## zinc aluminum selenide [#5]
r²SCAN results
computed band gap: 2.72 eV
experiment: ZnAl2Se4 (I-4): band gap = 3.52 eV (13 K, optical energy gap)

## titanium(III) nitride, ε_[001] = +1.6%, uniaxial
r²SCAN results
computed band gap: 0.00 eV
experiment: unstrained TiN (rock-salt (B1), Fm-3m): band gap = 0 eV (a metal, no gap)

## Ca3Hf3Pb2C2 [#115]
SCAN results
computed band gap: 0.00 eV

## Ge2HfN4 [Cc], +1.5% biaxial strain in the (100) plane
B3LYP results
computed band gap: 3.03 eV